Task: estimate the r²SCAN result for HfO2 (P42/nmc) (at 10 GPa).
Answer: volume 10.5 Å³/atom
Experimentally, HfO2 (P21/c) at ambient pressure has a volume of 11.53 Å³/atom (diffraction).

Task: estimate the PBEsol result for B20 CoSi.
Answer: lattice constant a 4.399 Å, density 6.791 g/cm³ and mean distance to the nearest neighbour 2.305 Å
In experiments on it, a = 4.447 Å (FeSi type (B20), X-ray diffraction) and the density is 6.56 g/cm³ (300 K).

Task: estimate the r²SCAN result for ordered Hf₀.₂₅Zr₀.₇₅O₂ (Pmm2, no. 25) (+0.8% biaxial strain in the (100) plane).
Answer: lattice constant a 3.571 Å, lattice constant b 7.241 Å, lattice constant c 5.254 Å, density 7.091 g/cm³, mean distance to the nearest neighbour 2.065 Å and shortest distance from Hf to its first shell of neighbours 2.050 Å

Task: estimate the PBE+U result for AgNiZr2F11 (C2/m).
Answer: lattice constant a 9.316 Å, lattice constant b 6.896 Å, lattice constant c 7.842 Å and β of the conventional cell 115.7 °

Q: What does PET-OMAD-S+D3(BJ) (machine-learned potential) give for theta-Al₂O₃ (C2/m, no. 12) (+2% biaxial strain in the (001) plane)?
A: The lowest optical phonon at the zone centre (negative if imaginary) is 186.5 cm⁻¹.

Q: What does LDA+SOC give for a 2D slab of BSb?
A: The work function is 4.11 eV.

Task: estimate the r²SCAN result for CdCoO2 (Pbam).
Answer: net magnetic moment 0.00 μB/atom

Q: What does LDA give for ordered GaSe₀.₅S₀.₅ (P3m1, no. 156) (at 4.5 GPa)?
A: The hole mass (harmonic mean over directions) is 0.248 m_e.

Q: What does PBEsol give for β1-Ni₃Si (+2% biaxial strain in the (001) plane, other dimensions held)?
A: The mean Fermi velocity is 1.635 10⁵ m/s, the energy relative to the unstrained cell is 12.62 meV/atom and the mean in-plane stress, positive in tension is 9.551 GPa.

Task: estimate the PBEsol result for ScAgO3 (Pm-3m).
Answer: lowest optical phonon at the zone centre (negative if imaginary) -286.6 cm⁻¹

Task: estimate the r²SCAN result for ordered In₀.₅Ga₀.₅P₀.₅Sb₀.₅ (R3m, no. 160).
Answer: elastic constant C33 122.6 GPa, elastic constant C44 29.08 GPa, Poisson's ratio (Hill average) 0.260, Vickers hardness (empirical estimate) 5.191 GPa, longitudinal speed of sound in a polycrystal 4.540 km/s and transverse speed of sound in a polycrystal 2.585 km/s

Q: What does PBEsol give for ordered RuGe₀.₂Si₀.₈ (R-3m, no. 166)?
A: The density of states within about 0.2 eV of the Fermi level is 0.145 states/eV per atom.